BiNbO4 (space group Cmmm), at 8 GPa
functional: HSE03
computed minimum direct band gap: 1.961 eV
expt.: BiNbO4 (P-1) at ambient pressure: band gap 3.36 eV (powder, diffuse reflectance)

monoclinic Mg4CdZnO6 (space group #10), at 8 GPa
functional: DFT (PBEsol)
computed minimum direct band gap: 2.796 eV

monoclinic MgHg3Zn4S8 (space group #6), +2.25% uniaxial strain along [100], other dimensions held
functional: DFT (PBEsol)
computed minimum direct band gap: 0.604 eV

Pb3BiSb5Te12, two-dimensional structure
functional: PBE0@PBE
computed minimum direct band gap: 1.945 eV

La2WO6 (space group P212121), +1% uniaxial strain along [010]
functional: PBE0@PBE
computed minimum direct band gap: 5.901 eV

tetragonal CaAl2TiO6 (space group #123)
functional: SCAN
computed minimum direct band gap: 1.003 eV

rhombohedral InScZnO4 (space group #160), +1.5% uniaxial strain along [1-100]
functional: HSE06 hybrid DFT
computed minimum direct band gap: 3.453 eV

SnNBr, two-dimensional structure
functional: DFT (PBEsol)
computed minimum direct band gap: 1.635 eV

orthorhombic CsSrBr3 (space group #62)
functional: RPBE
computed minimum direct band gap: 5.082 eV

3R-WS2 (space group R3m), -2.25% biaxial strain in the (0001) plane, other dimensions held
functional: GW (G0W0 from PBE)
computed minimum direct band gap: 2.755 eV
expt.: unstrained WS2 (3R, R3m): smallest direct gap 2.06 eV (77 K, A exciton transition energy, exciton binding not added)

trigonal GaAlSeS (space group #156), +2.4% biaxial strain in the (0001) plane, other dimensions held
functional: GW (G0W0 from PBE)
computed minimum direct band gap: 2.247 eV

cubic SnS2 (space group #227)
functional: HSE06@PBE
computed minimum direct band gap: 2.093 eV
expt.: SnS2 (P-3m1): smallest direct gap 2.88 eV (optical measurement)

rhombohedral SnSSe (space group #160)
functional: rev-vdW-DF2
computed minimum direct band gap: 0.493 eV

CO2 (space group P3221)
functional: HSE03
computed minimum direct band gap: 8.329 eV

cubic Ca3PbF8 (space group #221)
functional: PBE0@PBE
computed minimum direct band gap: 7.849 eV

monoclinic KLaSiS4 (space group #11), +2.4% biaxial strain in the (001) plane
functional: TPSS
computed minimum direct band gap: 3.037 eV

monoclinic HfZrO4 (space group #11)
functional: SCAN
computed minimum direct band gap: 4.894 eV

rhombohedral LiAsO3 (space group #160)
functional: PBE0@PBE
computed minimum direct band gap: 3.528 eV

monoclinic YSc6AlN8 (space group #12), +1.6% uniaxial strain along [001], other dimensions held
functional: DFT (PBE)
computed minimum direct band gap: 0.189 eV

rhombohedral K5CuSb2 (space group #166)
functional: PBEsol0
computed minimum direct band gap: 2.303 eV

rhombohedral GeSi3 (space group #160)
functional: GW (G0W0 from PBE)
computed minimum direct band gap: 1.814 eV

trigonal CuAsPCl (space group #156), on the lattice of CuSbPCl
functional: PBE+D3(BJ)
computed minimum direct band gap: 0.544 eV

tetragonal K2TaNbO6 (space group #123), at 2 GPa
functional: DFT (PBEsol)
computed minimum direct band gap: 1.968 eV

Lu2CH2 (space group I-4m2)
functional: HSE06@PBE
computed minimum direct band gap: 2.180 eV

SrZrO3 (space group P4/mbm)
functional: HSE06@PBE
computed minimum direct band gap: 5.379 eV

Pb3Hf2TiO9 (space group P4/mmm)
functional: r2SCANh
computed minimum direct band gap: 2.786 eV

monoclinic Ba2TeSeO6 (space group #6)
functional: DFT (PBEsol)
computed minimum direct band gap: 3.110 eV

hexagonal SnSiC2 (space group #186), -2.4% biaxial strain in the (0001) plane, other dimensions held
functional: HSE06@PBE
computed minimum direct band gap: 3.087 eV

orthorhombic AlSc2N3 (space group #71), +1% uniaxial strain along [001], other dimensions held
functional: DFT (PBE)
computed minimum direct band gap: 1.620 eV

hexagonal PbSi4C7 (space group #174), +0.75% uniaxial strain along [1-100]
functional: DFT-LDA
remark: doubtful: the gap is so narrow that the bands may be crossed or inverted
computed minimum direct band gap: 0.113 eV

tetragonal V2Se8I (space group #97), +1.5% uniaxial strain along [110], other dimensions held
functional: RPBE
remark: doubtful: the gap is so narrow that the bands may be crossed or inverted
computed minimum direct band gap: 0.076 eV

cubic TiSiO4 (space group #216), at 1.5 GPa
functional: GW (G0W0 from PBE)
computed minimum direct band gap: 7.187 eV